DFT results

## β-molybdenum digermanide (I4/mmm), Na-for-Ge substitution (NaGe), 1 out of 18
r²SCAN results
cell length a: 3.313 angstrom
lattice parameter c: 8.327 angstrom
mean dopant-site bond length (CN = 10): 2.799 angstrom
change in cell volume per atom: 1.293 %

## Ni₅Sn (Cmmm)
PBEsol results
cell length a: 3.655 angstrom
b-axis lattice constant: 10.62 angstrom
lattice parameter c: 3.626 angstrom
density: 9.730 g/cm³
avg. NN distance rNN: 2.478 angstrom
minimum distance between any two atoms: 2.430 angstrom

## VRu₂Zn (P4/mmm), Hf-for-vanadium substitution (Hf_V), 12.5% Hf doping
r²SCAN results
cell length a: 3.021 angstrom
lattice parameter c: 5.930 angstrom
mean dopant-site bond length (CN = 8): 2.653 angstrom
change in cell volume per atom: 1.684 %

## In₇GaAs₆Sb₂ (Pm)
r²SCAN results
cell length a: 10.68 angstrom
b-axis lattice constant: 4.359 angstrom
lattice parameter c: 10.70 angstrom
β (conventional cell): 109.5 degrees

## barium disilicide (R3̄m), La-for-Ba substitution (LaBa), 1 out of 8
r²SCAN results
cell length a: 4.020 angstrom
lattice parameter c: 33.38 angstrom
mean dopant-site bond length (CN = 16): 3.640 angstrom
change in cell volume per atom: -1.843 %

## ilmenite-type calcium stannate, Nb-for-Sn substitution (NbSn), 1 out of 8
r²SCAN results
cell length a: 5.515 angstrom
lattice parameter c: 15.22 angstrom
mean dopant-site bond length (CN = 6): 2.069 angstrom
change in cell volume per atom: -0.018 %

## K₂H₂AlOF₅ (Cmcm), Pb-for-Al substitution (PbAl), 1 out of 4
HSE06 results
cell length a: 9.933 angstrom
b-axis lattice constant: 8.194 angstrom
lattice parameter c: 7.794 angstrom
mean dopant-site bond length (CN = 6): 2.216 angstrom
change in cell volume per atom: 8.962 %

## V₄MnAl (P4/mmm)
r²SCAN results
cell length a: 2.972 angstrom
lattice parameter c: 8.847 angstrom

## antiperovskite Ba₃SnO (Pm3̄m)
PBEsol results
cell length a: 5.417 angstrom
density: 5.711 g/cm³
avg. NN distance rNN: 2.933 angstrom
average distance from Sn to its 12 nearest neighbors: 3.830 angstrom
observed: a = 5.444 Å (single crystal, 295 K, single-crystal XRD)

## MoSi2-type Ti₂Pd, Zr-for-Ti substitution (ZrTi), 1 out of 18
r²SCAN results
cell length a: 3.117 angstrom
lattice parameter c: 9.986 angstrom
mean dopant-site bond length (CN = 14): 2.985 angstrom
change in cell volume per atom: 1.489 %

## L21 TiCo₂Al, In-for-Al substitution (InAl), 1 out of 8
r²SCAN results
cell length a: 5.831 angstrom
mean dopant-site bond length (CN = 8): 2.599 angstrom
change in cell volume per atom: 1.657 %

## CaPd₆Bi (P4/mmm)
r²SCAN results
cell length a: 4.102 angstrom
lattice parameter c: 8.146 angstrom